Cs4In2S5 [P-1] | HSE | a-axis lattice constant 7.962 Å | lattice parameter b 9.872 Å | cell length c 11.23 Å [experiment: a = 9.687, b = 11.155, c = 7.788 Å (single crystal, 123 K, single-crystal X-ray diffraction, on the paper's own axes)]
MgAl2O4 [Cmcm], Ge_O (next to 3 Al), substituted fraction x = 1/24 | HSE | a-axis lattice constant 2.835 Å | lattice parameter b 9.322 Å | cell length c 9.659 Å | doped-site bond distance d_avg, averaged over the 3 nearest neighbours 2.326 Å | relative change in volume per atom 7.403 %
Cr23C6 [Fm-3m], Zr_Cr (12-fold site), substituted fraction x = 1/23 | r²SCAN | a-axis lattice constant 10.58 Å | doped-site bond distance d_avg, averaged over the 12 nearest neighbours 2.655 Å | relative change in volume per atom 2.766 %
Hf4ZrS5Se5 [Cm], P substituting for Se (site 5 of 5), 1 in 10 | r2SCAN+D3(BJ) | a-axis lattice constant 13.52 Å | lattice parameter b 3.687 Å | cell length c 14.15 Å | doped-site bond distance d_avg, averaged over the 3 nearest neighbours 2.553 Å | relative change in volume per atom -1.552 %
wolframite-type MgWO4 [P2/c], Br_O (next to 1 W), substituted fraction x = 1/16 | HSE | a-axis lattice constant 4.898 Å | lattice parameter b 6.113 Å | cell length c 4.967 Å | average distance from the dopant atom to the nearest neighboring atom 2.494 Å | relative change in volume per atom 12.52 %
Ga2S2Se [I41md], Al_Ga, substituted fraction x = 1/12 | r²SCAN | a-axis lattice constant 6.901 Å | cell length c 10.47 Å | doped-site bond distance d_avg, averaged over the 4 nearest neighbours 2.308 Å | relative change in volume per atom -0.155 %
Pt4Ni [I4/m] | r²SCAN | a-axis lattice constant 6.120 Å | cell length c 3.884 Å | crystal density 19.16 g/cm³ | avg. NN distance r_NN 2.708 Å | shortest interatomic contact 2.704 Å
K4Ta3NbO12 [Im-3m] | r²SCAN | a-axis lattice constant 7.984 Å
YbIn3 [Pm-3m] | r²SCAN | a-axis lattice constant 4.604 Å | crystal density 8.804 g/cm³ | avg. NN distance r_NN 3.256 Å | shortest interatomic contact 3.256 Å [experiment: a = 4.616 Å (ordered Cu3Au type)]
CrMnRuSb [F-43m] | r²SCAN | a-axis lattice constant 6.331 Å
BaNb4O6 [P4/mmm], Sr substituting for Ba, 1 in 4 | r²SCAN | a-axis lattice constant 4.188 Å | cell length c 8.185 Å | doped-site bond distance d_avg, averaged over the 12 nearest neighbours 2.883 Å | relative change in volume per atom -0.575 %
Y2Ir3Rh [R-3m] | r²SCAN | a-axis lattice constant 5.331 Å | cell length c 13.04 Å
Sr8MgIn2 [Immm], Al_In, substituted fraction x = 1/6 | r²SCAN | a-axis lattice constant 5.750 Å | lattice parameter b 9.734 Å | cell length c 16.41 Å | doped-site bond distance d_avg, averaged over the 10 nearest neighbours 3.664 Å | relative change in volume per atom -0.398 %
MgMnP [P4/nmm], Ag_Mg, substituted fraction x = 1/8 | r²SCAN | a-axis lattice constant 3.711 Å | cell length c 6.314 Å | doped-site bond distance d_avg, averaged over the 9 nearest neighbours 2.832 Å | relative change in volume per atom -0.116 %
Co4Pt5 [I4/mmm], Ga_Pt (next to 8 Co and 4 Pt), substituted fraction x = 1/15 | r²SCAN | a-axis lattice constant 8.086 Å | cell length c 3.727 Å | doped-site bond distance d_avg, averaged over the 12 nearest neighbours 2.684 Å | relative change in volume per atom -0.472 %
Pd2GeO6, F_O (next to 2 Ge and 1 Pd) in a sheet, substituted fraction x = 1/30 | HSE | a-axis lattice constant 2.969 Å | lattice parameter b 15.52 Å | thickness between the outermost atoms 2.208 Å | doped-site bond distance d_avg, averaged over the 3 nearest neighbours 2.149 Å | per-atom area change ΔA/A_0 0.793 %
WC-type NbN [P-6m2] | r²SCAN | a-axis lattice constant 2.953 Å | cell length c 2.876 Å | crystal density 8.175 g/cm³ | avg. NN distance r_NN 2.230 Å | N–neighbour distance averaged over the 6 closest atoms 2.230 Å [experiment: a = 2.95 Å (WC type, Nb-rich limit of homogeneity range); NbN (phase not stated): density = 8470 kg/m³]
Al2S3 [C2/m] | HSE | a-axis lattice constant 15.33 Å | lattice parameter b 3.603 Å | cell length c 6.970 Å | crystal density 2.658 g/cm³ | avg. NN distance r_NN 2.275 Å | angle β between the conventional lattice vectors a and c 103.0 ° [experiment: Al2S3 (wurtzite): density = 2.55 g/cm³]
Cd2Zn3S5 [Cm], Al_Cd (site 2 of 2), substituted fraction x = 1/6 | r²SCAN | a-axis lattice constant 13.10 Å | lattice parameter b 3.933 Å | cell length c 9.657 Å | doped-site bond distance d_avg, averaged over the 4 nearest neighbours 2.292 Å | relative change in volume per atom -0.124 %
hexagonal GeSb4Te7 [P-3m1], Ti substituting for Ge, 1 in 4 | r2SCAN+rVV10 | a-axis lattice constant 4.274 Å | cell length c 24.01 Å | doped-site bond distance d_avg, averaged over the 6 nearest neighbours 2.882 Å | relative change in volume per atom -0.246 %
Ti3Sn [Pmmn] | r²SCAN | a-axis lattice constant 4.758 Å | lattice parameter b 5.709 Å | cell length c 5.266 Å | crystal density 6.091 g/cm³ | avg. NN distance r_NN 2.839 Å | Ti–neighbour distance averaged over the 12 closest atoms 2.940 Å [experiment: Ti3Sn (P63/mmc): density = 6 g/cm³]
RhBiS [P213], Te_Bi, substituted fraction x = 1/8 | r²SCAN | a-axis lattice constant 6.182 Å | doped-site bond distance d_avg, averaged over the 4 nearest neighbours 2.601 Å | relative change in volume per atom -0.129 %
zinc-blende ZnS [F-43m] | r²SCAN | a-axis lattice constant 5.387 Å [experiment: a = 5.409 Å (zincblende, pure end member of linear composition fit)]
Y8GeAs4S3 [R-3m] | r²SCAN | a-axis lattice constant 8.111 Å | cell length c 19.83 Å